DFT results

With HSE06, we obtain for N substituting for O (4-fold site) in Li2HfTeO6 [R3] (1 in 24) a calculated maximum bandgap in the neighbourhood of the Fermi energy of 2.853 eV, a calculated gap between the highest occupied and lowest unoccupied levels of 2.853 eV, a total magnetic moment per cell of 1 μ_B and a largest atomic spin magnetic moment of 0.709 μ_B. Experiment gives undoped Li2HfTeO6 (R3) a band gap of 3.98 eV (powder).
With B1WC, we obtain for a neutral gallium antisite on the aluminum site (site 1 of 2) in monoclinic InGa4Al2N7 [Cm, No. 8] (42-atom cell) a calculated maximum bandgap in the neighbourhood of the Fermi energy of 2.189 eV and a calculated gap between the highest occupied and lowest unoccupied levels of 2.189 eV.
With HSE06, we obtain for CdHg2SeTe2 [I-4m2] a calculated maximum bandgap in the neighbourhood of the Fermi energy of 0.350 eV and a calculated gap between the highest occupied and lowest unoccupied levels of 0.350 eV.
Calculations on a selenium substitutional on germanium in chalcopyrite magnesium germanium diphosphide (12.5% Se) with MN12-SX yield a calculated maximum bandgap in the neighbourhood of the Fermi energy of 0.747 eV and a calculated gap between the highest occupied and lowest unoccupied levels of 0.747 eV. In the lab, undoped MgGeP2 (sphalerite, F-43m) shows a band gap of 2.0 eV.
Calculations on trigonal HgZn2SeTe2 [P3m1, No. 156] with r²SCANh yield a calculated maximum bandgap in the neighbourhood of the Fermi energy of 0.531 eV and a calculated gap between the highest occupied and lowest unoccupied levels of 0.531 eV.
Calculations on a chlorine substitutional on sulfur (site 2 of 5) in monoclinic Pb4Cd3S5Te2 [Cm, No. 8] (20% Cl) with r2SCAN yield a calculated maximum bandgap in the neighbourhood of the Fermi energy of 0.806 eV and a calculated gap between the highest occupied and lowest unoccupied levels of 0.000 eV.
With HLE16, we obtain for a lutetium substitutional on platinum in half-Heusler TiPtGe [F-43m, No. 216] (6.25% Lu) (remark: doubtful: the cell's symmetry or starting geometry may have kept it from a lower structure) a calculated maximum bandgap in the neighbourhood of the Fermi energy of 0.207 eV and a calculated gap between the highest occupied and lowest unoccupied levels of 0.207 eV.
Calculations on Co substituting for Mg in MgVO3 [Cmcm] (1 in 6) with HSE06 yield a calculated maximum bandgap in the neighbourhood of the Fermi energy of 3.996 eV, a calculated gap between the highest occupied and lowest unoccupied levels of 3.996 eV, a total magnetic moment per cell of 9 μ_B and a largest atomic spin magnetic moment of 2.635 μ_B.
With r²SCAN-L, we obtain for a selenium substitutional on oxygen (site 4 of 4) in orthorhombic Ba3Sr4O7 [Immm, No. 71] (1 in 14) a calculated maximum bandgap in the neighbourhood of the Fermi energy of 2.598 eV and a calculated gap between the highest occupied and lowest unoccupied levels of 2.598 eV.
With HSE06, we obtain for CaGeO3 wollastonite [P-1] a calculated maximum bandgap in the neighbourhood of the Fermi energy of 5.432 eV and a calculated gap between the highest occupied and lowest unoccupied levels of 5.432 eV.
Calculations on monoclinic ScIn2Ga3N6 [Cm, No. 8] with HSE06 yield a calculated maximum bandgap in the neighbourhood of the Fermi energy of 2.189 eV and a calculated gap between the highest occupied and lowest unoccupied levels of 2.189 eV.
With RS-DDH, we obtain for tetragonal ordered Sn0.375Si0.625 [I-42m, No. 121] a calculated maximum bandgap in the neighbourhood of the Fermi energy of 0.893 eV and a calculated gap between the highest occupied and lowest unoccupied levels of 0.893 eV.
With HSEsol, we obtain for a neutral Te vacancy (5-fold site) in BaCaZnTe3 [Cmcm] (36-atom cell) a calculated maximum bandgap in the neighbourhood of the Fermi energy of 1.874 eV and a calculated gap between the highest occupied and lowest unoccupied levels of 1.874 eV.
With PBEsol, we obtain for HP-bismuth sesquioxide a calculated maximum bandgap in the neighbourhood of the Fermi energy of 1.532 eV and a calculated gap between the highest occupied and lowest unoccupied levels of 1.532 eV. Experimentally, Bi2O3 (phase not stated) has a band gap of 2.8 eV (n-type electrode).
With PBEsol, we obtain for a neutral Sr vacancy in Sr2NH [R-3m] (28-atom cell) a calculated maximum bandgap in the neighbourhood of the Fermi energy of 1.819 eV and a calculated gap between the highest occupied and lowest unoccupied levels of 0.105 eV.
Calculations on a tellurium substitutional on selenium in orthorhombic MgCd2SSe2 [Cmc21, No. 36] (1 in 12) with HSE06 yield a calculated maximum bandgap in the neighbourhood of the Fermi energy of 2.325 eV and a calculated gap between the highest occupied and lowest unoccupied levels of 2.325 eV.
With HISS, we obtain for orthorhombic SrSnSeTe [Pmm2, No. 25] a calculated maximum bandgap in the neighbourhood of the Fermi energy of 0.913 eV and a calculated gap between the highest occupied and lowest unoccupied levels of 0.913 eV.
Calculations on a neutral vacancy on the bismuth sublattice (site 2 of 3) in triclinic MgBi4O8 [P-1, No. 2] (26-atom cell) with HSE06 yield a calculated maximum bandgap in the neighbourhood of the Fermi energy of 0.307 eV and a calculated gap between the highest occupied and lowest unoccupied levels of 0.000 eV.
With PBEsol+D3, we obtain for a neutral Ga vacancy in SrGa2Se2Te2 [Cccm] (28-atom cell) a calculated maximum bandgap in the neighbourhood of the Fermi energy of 1.155 eV and a calculated gap between the highest occupied and lowest unoccupied levels of 0.000 eV.
With LAK, we obtain for an indium substitutional on cadmium (next to 4 Te) in monoclinic Cd3Hg2Se2Te3 [Cm, No. 8] (1 in 9) (remark: doubtful) a calculated maximum bandgap in the neighbourhood of the Fermi energy of 0.354 eV.
With HSE06, we obtain for Mn2Cr3FeO8 [R-3m] a calculated maximum bandgap in the neighbourhood of the Fermi energy of 2.502 eV, a calculated gap between the highest occupied and lowest unoccupied levels of 2.502 eV and a largest atomic spin magnetic moment of 4.177 μ_B.
Calculations on a gadolinium substitutional on titanium in titanium(IV) oxide-II [Pbcn, No. 60] (1 in 8) with r2SCAN yield a calculated maximum bandgap in the neighbourhood of the Fermi energy of 2.706 eV and a calculated gap between the highest occupied and lowest unoccupied levels of 0.000 eV. In experiments on TiO2 (Pbcn), the optical gap is 3.18 eV (nanostructure, roughly, taken as an indirect gap, at an unstated temperature, by EELS and diffuse reflectance, on a nanocrystalline powder).
Calculations on a neutral vacancy on the cadmium sublattice in tetragonal Mg2CdZnTe4 [I-42m, No. 121] (32-atom cell) with SOGGA (remark: doubtful: the moment doesn't fit the electron count, so bands are partly filled on this k-mesh) yield a calculated maximum bandgap in the neighbourhood of the Fermi energy of 1.218 eV and a calculated gap between the highest occupied and lowest unoccupied levels of 0.000 eV.
Calculations on Cs2Li2TiO4 [P-1] with HSE06 yield a calculated maximum bandgap in the neighbourhood of the Fermi energy of 5.586 eV and a calculated gap between the highest occupied and lowest unoccupied levels of 5.586 eV.